| compound | symmetry | case | method | remark | result | experimental value |
|---|---|---|---|---|---|---|
| C$_9$H$_5$N | P$\bar{1}$ | at p = 2 GPa | rVV10 | - | hole conductivity effective mass (directional harmonic mean) 2.391 mₑ | - |
| wurtzite CuH | - | - | PBEsol+D3 | - | hole conductivity effective mass (directional harmonic mean) 0.449 mₑ | - |
| TiMnIrSn | F$\bar{4}$3m | - | optB88-vdW+SOC | doubtful: the gap is so narrow that the bands may be inverted | hole conductivity effective mass (directional harmonic mean) 0.833 mₑ | - |
| C2F3N | Cmc21 | at 3 GPa | r²SCAN+D3(BJ) | doubtful | hole conductivity effective mass (directional harmonic mean) 6.407 mₑ | - |
| γ-TaNO | - | under +0.75% shear between [100] and [010] | DFT (r2SCAN) | doubtful | hole conductivity effective mass (directional harmonic mean) 1.141 mₑ | - |
| MgB$_4$ | Pnma | (100) in-plane biaxial strain of +1.2% | DFT (r2SCAN) | - | hole conductivity effective mass (directional harmonic mean) 0.284 mₑ; E$_{strain}$ 2.825 meV per atom; average in-plane stress (tensile positive) 4.285 GPa | - |
| InGa$_3$Al$_3$As$_7$ | R3m | (0001) in-plane biaxial strain of -2.25% | DFT-PBEsol | - | hole conductivity effective mass (directional harmonic mean) 0.183 mₑ; E$_{strain}$ 11.60 meV per atom; average in-plane stress (tensile positive) -3.631 GPa | - |
| Yb$_2$O$_2$S | P$\bar{3}$m1 | at p = 12 GPa | r²SCAN+rVV10 | 4f levels left out | hole conductivity effective mass (directional harmonic mean) 0.874 mₑ | - |
| LaTaN$_2$O | Fmmm | - | DFT-PBEsol | - | hole conductivity effective mass (directional harmonic mean) 0.296 mₑ | - |
| C$_2$N$_2$Te | Cmce | at p = 3 GPa | rVV10 | - | hole conductivity effective mass (directional harmonic mean) 0.806 mₑ | - |
| C4H4Cl2 | P-1 | at 3 GPa | TASK | doubtful | hole conductivity effective mass (directional harmonic mean) 3.094 mₑ | - |
| BaSrPb$_4$O$_6$ | Amm2 | lattice fixed to that of BaSrSn$_4$O$_6$ | DFT (r2SCAN) | - | hole conductivity effective mass (directional harmonic mean) 0.584 mₑ | - |
| GeSi$_5$ | C222 | - | DFT (r2SCAN) | - | hole conductivity effective mass (directional harmonic mean) 0.210 mₑ | - |
| elpasolite Cs$_2$NaScCl$_6$ | - | (001) in-plane biaxial strain of +1% | DFT-PBEsol | doubtful | hole conductivity effective mass (directional harmonic mean) 1.712 mₑ | - |
| 3R-CuAlO$_2$ | - | -2% axial strain in the [0001] direction | DFT (LDA) | doubtful | hole conductivity effective mass (directional harmonic mean) 2.867 mₑ | unstrained CuAlO2 (delafossite 3R, R-3m): hole mass 0.9 m_e (single crystal, in the basal plane, 300 K, ARPES) |
| CuPt-ordered Ga$_2$PAs | - | at p = 1 GPa | DFT-PBEsol | - | hole conductivity effective mass (directional harmonic mean) 0.147 mₑ | - |
| C6H6AlIO2 | P-1 | - | DFT (LDA) | doubtful | hole conductivity effective mass (directional harmonic mean) 2.746 mₑ | - |
| C$_2$H$_6$Mg | P2$_1$/c | - | r²SCAN+D3(BJ) | doubtful | hole conductivity effective mass (directional harmonic mean) 2.179 mₑ | - |
| Kr | P63/mmc | at 4 GPa | r²SCAN+rVV10 | - | hole conductivity effective mass (directional harmonic mean) 1.233 mₑ | - |
| LaLuO$_3$ | R$\bar{3}$c | - | DFT (r2SCAN) | - | hole conductivity effective mass (directional harmonic mean) 0.971 mₑ | - |
| Al$_2$SeSCl$_2$ | Pm | -2.4% axial strain in the [010] direction | r²SCAN+D4 | - | hole conductivity effective mass (directional harmonic mean) 0.709 mₑ; median energy of optical transitions 8.123 eV | - |
| C$_4$H$_8$N$_2$O$_2$Se | P$\bar{1}$ | - | rVV10 | doubtful | hole conductivity effective mass (directional harmonic mean) 3.342 mₑ | - |
| MgAt$_2$ | P$\bar{3}$m1 | - | r²SCAN+D3(BJ) | - | hole conductivity effective mass (directional harmonic mean) 0.526 mₑ; shear modulus (VRH average) 9.69 GPa; polycrystalline Young's modulus (Hill) 24.44 GPa; second-order elastic constant C$_{11}$ 45.41 GPa; second-order elastic constant C$_{12}$ 14.00 GPa | - |
| C$_{52}$H$_{46}$O$_4$ | P$\bar{1}$ | - | HSE06+D3 | doubtful | hole conductivity effective mass (directional harmonic mean) 2.453 mₑ | - |